compound & symmetry & system & theory & remark & computed E$_{g}$ [eV] & experiment \\
\hline
ordered Hf$_{0.25}$Zr$_{0.5}$Ti$_{0.25}$O$_{2}$ & I$\bar{4}$2m, tetragonal & - & PBE0 & - & 5.87 & - \\
Fe$_{2}$PtNi & Cmmm, orthorhombic & - & DFT-PBE & - & 0.00 & - \\
MgSnSb$_{2}$ & R3m, rhombohedral & - & DFT-HSE06 & - & 0.00 & - \\
Cd3Hf2SnO9 & P3m1 & - & HSE06@PBE & - & 1.67 & - \\
LuIn$_{3}$ & Pm$\bar{3}$m, cubic & (001) in-plane biaxial strain of -3.6% & rev-vdW-DF2 & - & 0.00 & unstrained LuIn3 (AuCu3 type, Pm-3m): band gap 0 eV (a metal, no gap) \\
In2Ga3P2As3 & Cm & - & DFT-PBEsol & - & 0.39 & - \\
Ga$_{2}$AlN$_{3}$ & P3m1, trigonal & - & PBE0@PBE & - & 4.29 & Ga2AlN3 (alloy, P63mc): band gap 4.09 eV (film, photoluminescence peak) \\
ordered Si$_{0.5}$Ge$_{0.5}$ & Cm, monoclinic & - & DFT-HSE06 & - & 1.02 & Si0.5Ge0.5 (alloy, amorphous): optical gap 1.45 eV (film, hydrogenated a-Si,Ge:H, about 50 at.% Ge, glow discharge, Tauc plot) \\
BaSO$_{3}$ (barium sulfite) & P2$_{1}$/m, monoclinic & - & DFT (LDA) & - & 4.10 & - \\
AgZn$_{2}$GaS$_{4}$ & Pmn2$_{1}$, orthorhombic & - & PBEsol+D3(BJ) & - & 1.55 & - \\
LaYAl$_{2}$O$_{6}$ & P4/mmm, tetragonal & +1.5% [110]/[001] shear strain & HSE06@PBE & - & 4.84 & - \\
VMo$_{3}$Ge$_{4}$Si$_{4}$ & Imm2, orthorhombic & (001) in-plane biaxial strain of +1.2% & DFT-PBE & - & 0.00 & - \\
Mg2ZrSnO6 & P4/mmm & - & DFT-PBE & - & 0.65 & - \\
stannite Cu2CdSiTe4 & I-42m & +0.8% uniaxial strain along [110] & DFT-PBE & - & 0.40 & - \\
wurtzite aluminum phosphide & P6$_{3}$mc, hexagonal & (0001) plane strained biaxially by +2%, remaining dimensions unchanged & HSE06@PBE & - & 2.62 & unstrained AlP (zinc blende, F-43m): band gap 2.43 eV (298 K) \\
SnSi$_{4}$CGe$_{4}$ & R3m, rhombohedral & under 2 GPa pressure & GFN1-xTB (tight binding) & - & 0.00 & - \\
NaLi$_{2}$CuTiSe$_{4}$ & P$\bar{4}$2m, tetragonal & - & DFT-HSE06 & - & 2.58 & - \\
ordered PbZr$_{0.5}$Hf$_{0.5}$O$_{3}$ & Pmm2, orthorhombic & same cell size and shape as Pb$_{2}$ZrTiO$_{6}$ & DFT-PBE & - & 2.20 & - \\
SrCdPF & P4/nmm, tetragonal & - & GLLB-SC & - & 2.60 & - \\
ordered Ta$_{0.5}$Nb$_{0.5}$C & R$\bar{3}$m, rhombohedral & uniaxial strain ε = +3% along [11$\bar{2}$0] & WC & - & 0.00 & - \\
ordered YSc$_{0.5}$In$_{0.5}$N$_{2}$ & R3m, rhombohedral & (11$\bar{2}$0) in-plane biaxial strain of -2.4% & DFT-PBEsol & - & 0.71 & - \\
Ga2PN & Ima2 & C2 order & DFT-PBEsol & - & 0.00 & - \\
CaAu$_{2}$ZrSe$_{4}$ & I$\bar{4}$m2, tetragonal & - & DFT (LDA) & - & 0.00 & - \\
SrMnBi$_{2}$ & I$\bar{4}$m2, tetragonal & - & DFT-r2SCAN & doubtful: so small a gap may close between the k-points & 0.02 & - \\